Computed values

compound & space group & system & method & remark & result & measured \\
\hline
Cs2LiInCl6 & Fm-3m & - & LDA & - & mean electron mass 0.47 m_e & - \\
BaPb6 & Cmcm & - & r2SCAN+rVV10 & - & density of states within about 0.4 eV of the Fermi level 0.448 states/eV per atom & - \\
orthorhombic FeZnO$_2$ & Pmmm & - & r²SCAN & doubtful: it includes the strain energy of another functional's geometry & energy of formation -1.36 eV/atom & - \\
orthorhombic Cu$_3$Ni$_2$ & Immm & biaxially strained by +2% in the (100) plane, cell otherwise fixed & GGA-PBEsol & - & net moment 0.06 μB/atom & - \\
orthorhombic In$_8$C$_4$S$_2$TeSe & Imm2 & - & GGA-PBEsol & - & energy of formation 0.47 eV/atom & - \\
monoclinic TiZrMg$_2$N$_4$ & P2/m & - & r²SCAN & - & hole mass (harmonic mean over directions) 0.462 m_e & - \\
hexagonal AsSb & P6$_3$mc & - & LDA & - & density of states within about 0.2 eV of the Fermi level 0.361 states/eV per atom; mean Fermi velocity 4.225 10⁵ m/s & - \\
trigonal RaRbF$_6$ & P$\bar{3}$ & - & GGA-PBEsol & doubtful: the cells may differ in a second way, such as a distortion that only some of them made, so their differences needn't come from the stated change & density of states within about 0.4 eV of the Fermi level 1.119 states/eV per atom & - \\
MoCo2IrSi5 & Cm & - & MACE-MPA-0 (machine-learned potential) & - & volume 14.4 Å³/atom & - \\
cubic GaFe & Pm$\bar{3}$m & - & SevenNet-0 (machine-learned potential) & - & volume 12.3 Å³/atom & GaFe (R-3m): volume 13.33 Å³/atom (diffraction) \\
Y3CoTe & P21/m & - & MACE-MPA-0 (machine-learned potential) & - & shear modulus (Hill average) 25.72 GPa; Young's modulus (Hill average) 67.13 GPa; Poisson's ratio (Hill average) 0.305; longitudinal speed of sound in a polycrystal 3.983 km/s; transverse speed of sound in a polycrystal 2.110 km/s; elastic Debye temperature 236.8 K & - \\
triclinic C$_{10}$H$_2$F$_4$O$_2$Te & P$\bar{1}$ & - & HSE06+D3 & - & volume 12.8 Å³/atom & - \\
Ni7Pt2 & P-62m & - & HSE & doubtful: the cell isn't fully relaxed & energy of formation -0.10 eV/atom & - \\
wurtzstannite copper zinc silicon selenide & - & - & HSE & - & onset of strong absorption (10 per μm) 3.225 eV; reflectance at 589 nm 24.63 %; refractive index at 589 nm 2.969; extinction coefficient at 589 nm 0.068; refractive index at 193 nm 2.652; extinction coefficient at 193 nm 1.568 & - \\
orthorhombic ordered Ge$_{0.375}$Si$_{0.625}$ & Pmm2 & - & r²SCAN & - & lattice constant a 3.901 Å; lattice constant b 3.904 Å; lattice constant c 11.04 Å; density 3.539 g/cm³; mean distance to the nearest neighbour 2.377 Å & - \\
monoclinic Mo$_3$VS$_7$Se & Cm & - & rVV10 & - & computed band gap 0.00 eV & - \\